First-principles data

Compound & Symmetry & System & Theory & Remark & Resistivity at 300 K [μΩ cm] & measured \\
\hline
TaHf$_2$C$_3$ (tantalum hafnium carbide) & P$\bar{3}$m1 & - & GGA-PBEsol & - & 18 & - \\
Ti-Mo compound TiMo$_2$ & I4/mmm & - & GGA-PBEsol & - & 8 & - \\
D022 niobium trialuminide & - & - & GGA-PBEsol & doubtful & 21 & - \\
hcp magnesium & P6$_3$/mmc & - & r²SCAN & - & 4 & resistivity = 4.4 μΩ cm (bulk value) \\
alpha-diplatinum silicide & - & 6 GPa & r²SCAN & - & 4 & Pt2Si (I4/mmm): resistivity = 35.2 μΩ cm (film, 295 K, four-point probe) \\
purple plague (AuAl2) & Fm-3m & -0.8% biaxial strain in the (110) plane & GGA-PBEsol & - & 6 & unstrained AuAl2 (Fm-3m): resistivity = 8 μΩ cm \\
fluorite-type CuAl2 & Fm-3m & - & r²SCAN & - & 4 & CuAl2 (I4/mcm): resistivity = 6 μΩ cm \\
AlB2-type vanadium diboride & P6/mmm & [11$\bar{2}$0] axis strained uniaxially by -0.75% & GGA-PBEsol & - & 8 & unstrained VB2 (AlB2 type, P6/mmm): resistivity = 16 μΩ cm (293 K) \\
silver subfluoride (Ag$_2$F) & - & - & r²SCAN & - & 15 & resistivity = 90.9 μΩ cm (in the basal plane, 295 K, conductivity, along metallic layers) \\
3C-silver & - & biaxially strained by +1.5% in the (001) plane, cell otherwise fixed & GGA-PBEsol & - & 2 & unstrained Ag (Fm-3m): resistivity = 1.6 μΩ cm (300 K) \\
Cu & Fm-3m & +1.6% biaxial strain in the (001) plane & r²SCAN & - & 2 & unstrained Cu (Fm-3m): resistivity = 1.72 μΩ cm (OFHC copper) \\
C15 CaNi2 & Fd-3m & - & GGA-PBEsol & - & 23 & - \\
rock-salt scandium arsenide & - & - & GGA-PBEsol & - & 14 & resistivity = 219 μΩ cm (powder, 300 K, four-lead) \\
Nb-Ir compound NbIr$_3$ & Pm$\bar{3}$m & lattice fixed to that of HfIr$_3$ & GGA-PBEsol & - & 9 & - \\
AlB2-type YB2 & P6/mmm & +1.5% biaxial strain in the (10-10) plane, other dimensions held & r²SCAN & - & 16 & unstrained YB2 (P6/mmm): resistivity = 39 μΩ cm (298 K) \\
Mo-Rh compound MoRh$_3$ & P$\bar{6}$m2 & - & GGA-PBEsol & - & 15 & - \\